Simulation summary

With EAM (force field), we obtain for Fe₅Co₂PdNi₂ (space group P4/mmm, no. 123) (-0.75% uniaxial strain along [001]) (remark: doubtful: it relaxed to a cell whose proportions differ from the given one's by over 8%) a cell volume per atom of 11.8 Å³/atom.
Calculations on TaNbN₂ (space group P3m1, no. 156) with MACE-MPA-0 (machine-learned potential) yield a cell volume per atom of 12.8 Å³/atom.
Calculations on Ti3VO8 (space group Cm) (+1% biaxial strain in the (001) plane) with MACE-MPA-0 (machine-learned potential) yield a cell volume per atom of 11.9 Å³/atom.
Calculations on ScCu₂InO₄ (space group P3̄m1, no. 164) (-1.5% biaxial strain in the (0001) plane) with MACE-MPA-0 (machine-learned potential) yield a cell volume per atom of 13.4 Å³/atom.
Calculations on Ti₅Ge₃ (space group P6₃/mcm, no. 193) with PET-OMAD-S (machine-learned potential) yield a cell volume per atom of 15.7 Å³/atom. When it is measured, the volume is 16.06 Å³/atom (diffraction).
With CHGNet 0.3.0 (machine-learned potential), we obtain for Fe₃SbO₇ (space group R3m, no. 160) a cell volume per atom of 13.4 Å³/atom.
Calculations on MgLaLuO4 (space group I4mm) with DFT-PBEsol yield a cell volume per atom of 12.4 Å³/atom.
With PET-OMat-S+D3(BJ) (machine-learned potential), we obtain for Mo₄SSe₇ (space group P3m1, no. 156) a cell volume per atom of 19.5 Å³/atom.
With SevenNet-0 (machine-learned potential), we obtain for Ba₂TiMnO₆ (space group Fm3̄m, no. 225) (remark: not the ground state) a cell volume per atom of 12.8 Å³/atom.
Calculations on BaSrO₂ (space group R3̄m, no. 166) with WC yield a cell volume per atom of 18.7 Å³/atom.
With DFT-r2SCAN, we obtain for rhombohedral elemental antimony a cell volume per atom of 31.6 Å³/atom. Experiment gives it a volume of 29.99 Å³/atom (78 K, diffraction).
Calculations on CsRbSnBr₆ (space group F4̄3m, no. 216) with PET-OMat-S (machine-learned potential) yield a cell volume per atom of 38.6 Å³/atom.